DFT results

rVV10 gives Ti2S2SeTe in P3m1 a volume of 22.6 Å³/atom. PBEsol gives orthorhombic GaAl3P2As2 in Amm2 ([100] axis strained uniaxially by +1.6%) a volume of 21.7 Å³/atom. MS-B86bl predicts that tetragonal Pt2Si has a volume of 15.3 Å³/atom. Measurements on it find a volume of 15.49 Å³/atom (diffraction). rVV10 gives orthorhombic MoSe3 in Imma a density of states within about 0.4 eV of the Fermi level of 0.691 states/eV per atom. r²SCAN predicts that trigonal CrTaC in P3m1 has a density of states within about 0.2 eV of the Fermi level of 0.427 states/eV per atom and a mean Fermi velocity of 4.025 10⁵ m/s. HISS+SOC predicts that tetragonal AlAu2Zn in P4/mmm has a volume of 15.7 Å³/atom. PET-OMAD-S (machine-learned potential) gives Zn3BiI3 in Pm a volume of 34.6 Å³/atom. PBEsol predicts that cubic NbAu3Se4 in P-43m has a formation energy of -0.31 eV/atom. r2SCAN+rVV10 predicts that 1T-SiTe2 (biaxially strained by -1.2% in the (0001) plane) has an energy relative to the unstrained cell of 3.379 meV/atom and a mean in-plane stress, positive in tension of -1.712 GPa. HSE12s gives tetragonal AlCo2Si in P4/mmm a density of states within about 0.2 eV of the Fermi level of 0.246 states/eV per atom, a spin polarisation near the Fermi level of -22.49 % and a largest spin moment on one atom of 1.174 μB. MS0 gives monoclinic Au2SrBaSi4P6 in Pm a hole mass (harmonic mean over directions) of 0.452 m_e. DD-RSH-CAM predicts that tetragonal InPS4 in I-4 ([001] axis strained uniaxially by +1%) has a calculated smallest direct gap of 4.152 eV. In experiments on unstrained InPS4 (I-4), the band gap is 3.44 eV.